Formula  Space group  Case  Method  Remark  Result  experiment
ordered Hg0.2Zn0.8Se0.4Te0.6  R3m  +2.4% uniaxial strain along [11-20], other dimensions held  hybrid DFT (HSE06)  -  computed smallest direct gap 0.586 eV  -
ordered HgS0.5Se0.25Te0.25  I-4  -  DFT (PBEsol)  without LO-TO splitting  highest zone-center phonon frequency 256 cm⁻¹  -
V2WTi  Fm-3m  at 3 GPa  SG4  without LO-TO splitting  highest zone-center phonon frequency 267 cm⁻¹  -
Tl2ZnSiTe4  I-42m  -  r2SCANh+SOC  -  computed band gap 0.86 eV  -
Mg2Cd2BeSe5  Imm2  -  DFT (r2SCAN)  -  volume 25.2 Å³ per atom  -
bismuth selenide  P21/m  -  AM05  doubtful  mean electronic relative permittivity 14.68; long-wavelength refractive index (mean over directions) 3.831  Bi2Se3 (R-3m): electronic permittivity 25.6 (in the basal plane, infrared reflectivity)
K3In2Cl5  I4/mmm  -  DFT (LDA)  doubtful: it includes the strain energy of another functional's geometry  formation energy -1.60 eV per atom  -
1T-TaTe2  P-3m1  -  SCAN+rVV10  -  volume 27.0 Å³ per atom  TaTe2 (C2/m): volume 26.32 Å³/atom (diffraction)
LaPtGe3  I4mm  -  rev-vdW-DF2  -  volume 21.1 Å³ per atom  -
silicon carbide  P42/mnm  -1% uniaxial strain along [100]  evGW@r2SCAN  -  computed smallest direct gap 4.082 eV  unstrained SiC (3C, F-43m): smallest direct gap 6.0 eV (298 K)
Na8SeO3  Pm-3m  -  PET-OMAD-S (machine-learned potential)  -  volume 17.0 Å³ per atom  -
zinc-blende Si0.5Ge0.5  -  -  DFT (PBEsol)  -  volume 21.2 Å³ per atom  -